| Crystal | Space group | Case | Method | Volume [A^3/atom] | lab value |
|---|---|---|---|---|---|
| FeScGe | P-62m | spins alternating (0001) planes | DFT-PBE | 16.1 | - |
| BaK2Si4 | Ima2 | +1.5% biaxial strain in the (001) plane | DFT-PBE | 31.4 | - |
| WS2 | P63/mmc | -1.5% biaxial strain in the (0001) plane | PBE+D3(BJ) | 17.0 | unstrained WS2 (P63/mmc): volume = 17.68 Å³/atom (diffraction) |
| Ga3InO6 | Cm | - | GFN1-xTB (tight binding) | 12.5 | - |
| wurtzite CdS | P63mc | - | DFT-PBEsol | 24.6 | volume = 25.12 Å³/atom (diffraction) |
| MoW3S7Se | P3m1 | - | GFN1-xTB (tight binding) | 17.3 | - |
| MoZrS4 | P2/m | at 8 GPa | rev-vdW-DF2 | 17.1 | - |
| KAgVF6 | F-43m | - | DFT-PBE | 17.8 | - |
| PbSi3C2Ge2 | P3m1 | - | GFN1-xTB (tight binding) | 17.0 | - |
| Hf5CoSn3 | P63/mcm | - | DFT-PBE | 20.9 | - |
| ZnHgTe2 | P-4m2 | - | DFT-PBE | 33.0 | - |
| Ga2NAs | Cm | - | DFT (LDA) | 16.1 | - |
| CrSrKO3 | Cmce | - | PBE+U | 16.8 | - |
| GaInSb2 | P3m1 | -2.4% biaxial strain in the (10-10) plane | DFT-PBEsol | 30.6 | - |
| GeSi4C | P3m1 | - | DFT-PBEsol | 17.0 | - |
| AlB2-type YB2 | P6/mmm | - | DFT-PBEsol | 11.8 | volume = 12.12 Å³/atom (diffraction) |
| Pt6FeMn | P4/mmm | - | SevenNet-l3i5 (machine-learned potential) | 14.9 | - |
| Li2TaNbO6 | R3 | - | AM05 | 10.7 | - |
| Pt2VSe6 | P-3m1 | - | rev-vdW-DF2 | 20.8 | - |
| Al6TaTi | P4/mmm | -1% biaxial strain in the (001) plane | DFT-PBE | 15.7 | - |
| wurtzite CdSe | - | -0.75% biaxial strain in the (0001) plane | SevenNet-0+D3(BJ) (machine-learned potential) | 28.6 | unstrained CdSe (P63mc): volume = 28.05 Å³/atom (diffraction) |
| CuAu-ordered InCuSe2 | - | - | PBEsol+D3 | 24.0 | InCuSe2 (I-42d): volume = 24.30 Å³/atom (293 K, diffraction) |
| 1T-TiSe2 | - | +1% biaxial strain in the (0001) plane | vdW-DF-cx | 21.9 | unstrained TiSe2 (P-3m1): volume = 21.60 Å³/atom (diffraction) |
| NaNi4F13 | I-4 | - | PBE+U | 11.3 | - |
| ferroelectric LiTaO3 | R3c | +0.8% uniaxial strain along [0001] | PET-OMat-S (machine-learned potential) | 10.9 | unstrained LiTaO3 (R3c): volume = 10.57 Å³/atom (293 K, diffraction) |
| GeSnO4 | Cmmm | - | DFT (LDA) | 10.5 | - |
| Sn4ZrS10 | P-3m1 | +1.6% biaxial strain in the (0001) plane | PET-OMat-S+D3(BJ) (machine-learned potential) | 22.8 | - |
| CdGeN2 | R3m | +2% biaxial strain in the (0001) plane | PET-OMAD-S (machine-learned potential) | 13.8 | - |
| TiMg2GeS6 | R3 | - | DFT-PBE | 19.6 | - |
| Hg2SSe | Pmn21 | - | DFT-PBEsol | 27.2 | - |
| Al4SeS3 | P-3m1 | P-3m1 order with 0% unlike pairs | PBE+D3(BJ) | 22.2 | - |
| PtBaGe | P-6m2 | - | MACE-MPA-0 (machine-learned potential) | 27.3 | PtBaGe (P213): volume = 25.59 Å³/atom (diffraction) |